Calculated properties

Crystal  Space group  System  Method  Remark  Result  expt.
Hf2Sn2S7Se  Cm  -1% biaxial strain in the (001) plane  DFT (PBEsol)  doubtful: the gap is so narrow that the bands may be crossed or inverted  calculated direct band gap 0.136 eV  -
ZrTi₂N₃  #71  biaxially strained by -3% in the (001) plane  r2SCAN meta-GGA  -  largest N–ligand distance in the first coordination shell 2.232 Å; strain along the (001) plane normal 2.081 %  -
In6MnSi2O9  Fm-3m  -  r2SCAN meta-GGA  -  total magnetic moment per atom 0.17 μ_B/atom  -
InGaS3  P63/mmc  -  SevenNet-0 (machine-learned potential)  without LO-TO splitting  highest-frequency Γ mode without LO–TO splitting 304 cm⁻¹  -
Sr2NbGaO6  Fm-3m  -  MACE-MPA-0 (machine-learned potential)  -  mean atomic volume 12.8 Å^3/atom  -
CaZrO3  Cm  -0.8% biaxial strain in the (010) plane  DFT (PBE)  -  calculated VBM–CBM gap 3.09 eV  -
MnFePdCo  #99  -  PET-OMat-S (machine-learned potential)  without LO-TO splitting  highest-frequency Γ mode without LO–TO splitting 252 cm⁻¹  -
Li3VO4  Pmn21  +1.6% uniaxial strain along [010]  DFT (PBE)  without LO-TO splitting  highest-frequency Γ mode without LO–TO splitting 817 cm⁻¹  unstrained Li3VO4 (Pmn21): highest zone-centre phonon 884 cm⁻¹ (powder, infrared absorption)
AgCu₅Sn₂  #6  -  DFT (PBEsol)  -  calculated VBM–CBM gap 0.00 eV  -
TaWMoSi₆  #8  -  DFT-LDA  -  E_form -0.51 eV/atom  -
LaGeAlTiO₆  #216  -  HSE06 hybrid DFT  -  calculated VBM–CBM gap 4.08 eV  -
Ga5InP2As4  R3  -  DFT (PBEsol)  -  mean atomic volume 22.6 Å^3/atom  -
CaNiPCl  #119  -  MACE-MPA-0 (machine-learned potential)  -  mean atomic volume 21.3 Å^3/atom  -
GaAl2As3  Imm2  +2% biaxial strain in the (001) plane  GFN1-xTB (tight binding)  -  strain energy 4.196 meV/atom; mean in-plane stress (negative in compression) 1.449 GPa  -
Co₃NiSi₈  #166  ε_[1-100] = -1%, uniaxial  DFT (PBE)  -  length of lattice vector a 3.769 Å; lattice constant c 37.34 Å; density 4.954 g/cm³; mean nearest-neighbour (NN) spacing 2.300 Å; shortest Co–neighbor distance in the first coordination shell 2.281 Å; largest Co–ligand distance in the first coordination shell 2.339 Å  -
BeCd₂S₂Se  #156  -  DFT (PBE)  -  lowest Γ-point phonon frequency excluding acoustic modes (imaginary reported as negative) 36.18 cm⁻¹; ⟨ε_∞⟩ 6.176; static refractive index n(0) averaged over directions 2.485  -
ordered InP₀.₅As₀.₅  #216  -  DFT (PBEsol)  -  density 5.200 g/cm³; mean nearest-neighbour (NN) spacing 2.575 Å; length of lattice vector a 11.97 Å  -
Pt₂AuAg  #10  biaxially strained by -1.5% in the (001) plane  EAM (force field)  -  strain energy 6.186 meV/atom; mean in-plane stress (negative in compression) -4.345 GPa  -
CoAgCu  #156  -  r2SCAN meta-GGA  doubtful: it includes the strain energy of another functional's geometry  E_form 0.28 eV/atom  -
PbSn₃S₄  #166  pressure: 6 GPa  DFT-LDA  -  mean atomic volume 21.9 Å^3/atom  -
InAlPSb  #156  -  PBE+D3(BJ)  -  mean atomic volume 27.1 Å^3/atom  -
MgZnO2  P-4m2  +1.5% biaxial strain in the (001) plane, other dimensions held  DFT (PBE)  -  lowest Γ-point phonon frequency excluding acoustic modes (imaginary reported as negative) 185.6 cm⁻¹; ⟨ε_∞⟩ 3.825  -
monoclinic Cr₃Se₄  -  ε_[010] = -1%, uniaxial  DFT (PBE)  -  largest Se–ligand distance in the first coordination shell 2.648 Å; mean transverse strain ε_trans 0.283 %  -
Hf₃SiO₈  #71  -  r2SCAN meta-GGA  -  electron effective mass 0.88 m_0  -